Formula & Symmetry & Case & experiment & Method & Remark & net magnetization [μB per atom] \\
\hline
Mn2Co3Al & Cmmm & - & - & WC & - & 1.3 \\
MnSn$_{4}$ intermetallic & Im$\bar{3}$m & - & - & r²SCAN & - & 0.7 \\
FePdCu$_{2}$ intermetallic & P4mm & uniaxial strain ε = +1% along [100] & - & WC & - & 0.8 \\
CoPt & Pmma & - & CoPt (P4/mmm): net moment = 1.2 μB/atom & PBEsol+SOC & - & 1.1 \\
BaNi$_{3}$Li$_{2}$ intermetallic & P6/mmm & same cell size and shape as BaNi$_{3}$Zn$_{2}$ & - & HSE12s & - & 0.5 \\
γ′-tetrairon mononitride & - & - & saturation moment per atom = 1.77 μB & PBEsol & - & 1.5 \\
GdIr$_{2}$Ga$_{2}$ intermetallic & I4/mmm & - & - & LDA & - & 1.4 \\
Fe$_{7}$Ga intermetallic & Fm$\bar{3}$m & - & - & r2SCAN+rVV10 & - & 2.4 \\
cadmium copper oxide CdCuO$_{2}$ & I$\bar{4}$2d & - & - & OFR2 & - & 0.2 \\
manganese iron silicide Mn$_{2}$FeSi & F$\bar{4}$3m & - & - & HSE06 & not the ground state & 2.7 \\
Cr$_{3}$Al intermetallic & Fm$\bar{3}$m & same cell size and shape as Co$_{3}$Al & - & r²SCAN & doubtful & 0.7 \\
NiO & P3m1 & - & - & AM05 & - & 0.9 \\